Al3Ge5Si2As2 (P-4m2) | r²SCAN | volume: 23 Å³ per atom
GaN | r²SCAN | volume: 11 Å³ per atom [experimental value: volume = 11.52 Å³/atom (diffraction)]
ZrI2 (Pmn21) | r²SCAN+rVV10 | volume: 32 Å³ per atom [experimental value: volume = 31.73 Å³/atom (diffraction)]
trigonal K3V3O6(AsO4)2 (P31m) | r²SCAN | volume: 15 Å³ per atom [experimental value: K3V3O6(AsO4)2 (Pnma): volume = 14.89 Å³/atom (298 K, diffraction)]